Simulation summary

1. BaPd₅ (P6/mmm, No. 191), (112̄1) facet: DFT-r2SCAN E_vac − EF 3.92 eV
2. CaRh₂O₄ (Pnma, No. 62): r2SCAN+rVV10 cell volume per atom 10.7 Å³/atom [expt.: volume = 10.48 Å³/atom (diffraction)]
3. Ni₂TiO₄ (Fd3̄m, No. 227): r2SCAN+U E_form -2.12 eV per atom
4. Ba2SiTe4 (P21/m): HSE06+D3 calculated E_gap 1.66 eV
5. ordered Mg₀.₅Zn₀.₅ (Pmma, No. 51), (001) facet: DFT-r2SCAN surface energy per unit area 0.79 J m⁻²
6. Be₁₅InSi₁₆As₃₂ (I4̄, No. 82): r2SCANh calculated E_gap 0.00 eV
7. NaSbI₄ (P2/c, No. 13), (110) facet: r2SCAN+rVV10 surface energy per unit area 0.18 J m⁻²
8. Lu₇Y₈CoO₁₆(O₂)₈ (Cm, No. 8): DFT-r2SCAN E_form -3.04 eV per atom
9. Ag₈Hg₄NiGe₃O₁₆ (P1, No. 1): DFT-r2SCAN density 7.94 g/cm^3, energy above the convex hull of competing phases 103 meV/atom, cohesion energy 3.38 eV per atom
10. Fe₂Co₂Al (I4/mmm, No. 139): DFT-r2SCAN (remark: the magnetic order is undecided) largest atomic magnetic moment 2.94 μ_B, μ0M 1.57 T, absolute value of the spin polarization at EF 1 %, FM stabilisation energy against the most favourable competing order 1 meV per magnetic atom
11. Bi₁₆Zr₇SiO₄₀ (Cm, No. 8): r2SCANh E_form -2.06 eV per atom
12. TiNb2C3 (Immm): DFT-r2SCAN density 6.85 g/cm^3, energy above the convex hull of competing phases -5 meV/atom, cohesion energy 7.52 eV per atom, density of states at the Fermi level 0.32 per eV per atom